Computed values

- monoclinic aluminum tribromide (P2$_{1}$/c, no. 14): PBE+D3 cell parameter a 7.466 Å, unit-cell edge length b 6.985 Å, length of lattice vector c 10.138 Å, lattice parameter β 96.61 °
- cubic BLi$_{2}$Pd$_{3}$ (P4$_{3}$32, no. 212): optB86b-vdW enthalpy of formation -0.44 eV atom⁻¹
- cubic Ru$_{2}$SiTi (Fm-3m, no. 225): HSEsol theoretical bandgap 0.63 eV; vs expt.: band gap 0.24 eV (polycrystal)
- CrB-type PtZr: vdW-DF2 enthalpy of formation -1.15 eV atom⁻¹; vs expt.: formation enthalpy -190 kJ/mol